HSE predicts that a neutral Hf vacancy defect (site 3 of 3) in Hf3Zr2VN6 (P4mm, No. 99) (48-atom host supercell) (remark: not the ground state; doubtful) has a net spin moment of the cell of 9.075 μB. RS-DDH predicts that a neutral S vacancy defect (6-fold site) in Ca3Y3AgS8 (R-3m, No. 166) (30-atom host supercell) has a computed widest gap near the Fermi level of 1.511 eV and a computed gap between filled and empty levels of 1.511 eV. r²SCAN gives a neutral Fe vacancy defect (site 1 of 5) in Fe7Co (Pmmm, No. 47) (32-atom host supercell) a mean outward shift of the defect site's first shell of neighbours of -0.125 Å and a largest shift of a host atom of 0.130 Å. MACE-MPA-0 (machine-learned potential) gives a neutral Sb-on-Al antisite defect (next to 2 As and 2 Sb) in InAl3As3Sb (P1, No. 1) (32 atoms per supercell, pure elements as reference) a formation energy of 1.44 eV. r²SCAN gives iridium diphosphide (P2_1/c, No. 14) a computed band gap of 0.71 eV. Experimentally, it has an optical gap of 1.0 eV (arsenopyrite, powder, 295 K, approximate, diffuse reflectance). WC predicts that the (100) surface of TiNb4 (C2/m) (13.4 Å film) has a work function of 3.80 eV. HSE gives a (010)-oriented KRuO3 surface (P2_1/c, No. 14) (slab thickness = 8.2 Å) (remark: doubtful: two programs disagree under PBEsol) a net magnetic moment of 0.20 μB/atom. WC predicts that SrPt3P (C2/m, No. 12) has a density of states within about 0.4 eV of the Fermi level of 0.406 states/eV per atom. vdW-DF2 predicts that Sb substituting for Cd (site 3 of 3) in MgCd6Te7 (Cm) (1 in 12) (remark: doubtful) has a computed widest gap near the Fermi level of 0.389 eV. r²SCAN gives a (100)-oriented ScHf2Si2 surface (P4/mbm, No. 127) (slab thickness = 10.5 Å) a mean distance to the nearest neighbour of 2.595 Å, a distance between the film's outermost nuclei of 9.117 Å and a shortest distance between two atoms of 2.380 Å. r²SCAN predicts that the (11-20) surface of Ag6InAl (R-3) (11.5 Å film) has a work function of 4.10 eV. GW (G₀W₀@r2SCAN) predicts that Li2AlGaSe4 (C2, No. 5) has a computed band gap of 4.27 eV. mTASK predicts that NdBr3 (Cmcm) (remark: doubtful: differences from other cells or methods may come from unequal k-meshes, smearings or other settings) has a hole mass (harmonic mean over directions) of 0.706 m_e. r²SCAN predicts that Rb3SF (Pm-3m, No. 221) has a bulk modulus of 24 GPa. TM predicts that Cl replacing As in chalcopyrite magnesium silicon arsenide (I-42d, No. 122) (12.5% Cl substitution) has a computed widest gap near the Fermi level of 0.401 eV and a computed gap between filled and empty levels of 0.401 eV. Experimentally, undoped MgSiAs2 (I-42d) has a band gap of 1.83 eV. HSE gives WPd3 (I4/mmm, No. 139) a computed band gap of 0.00 eV. optPBE-vdW predicts that Ti3Pt5 (P4/mmm, No. 123) has a computed band gap of 0.00 eV. HSE gives a (010) film of CdGeN2 (about 14 Å thick (on the ordered crystal's own axes), with Zn for the outermost Cd) a computed band gap of 2.25 eV. r²SCAN predicts that Zr replacing Nb in NbPt (P4/mmm, No. 123) (1/16 substitution) has a density of states within about 0.4 eV of the Fermi level of 0.598 states/eV per atom. GGA-PBEsol predicts that a neutral Al vacancy defect in Sr5Ga2Al3Sn (P-6m2, No. 187) (33 atoms per supercell, pure elements as reference) has a formation energy of 1.66 eV. AM05 gives a neutral N interstitial in Au2AgZn (P4/mmm, No. 123) (32 atoms per supercell, pure elements as reference) (remark: doubtful: it includes the strain energy of another functional's geometry) a formation energy of 2.37 eV. GGA-PBEsol gives a (100)-oriented LaMnSi surface (P4/nmm, No. 129) (slab thickness = 10.0 Å) a work function of 2.93 eV. As measured, LaMnSi (P4/nmm) has a work function of 3.2 eV. r²SCAN predicts that Y8TeSeS6 (Immm, No. 71) has a volume of 22.6 Å³/atom. r²SCAN predicts that Al2TeS (P4/mmm, No. 123) has a bulk modulus of 64 GPa.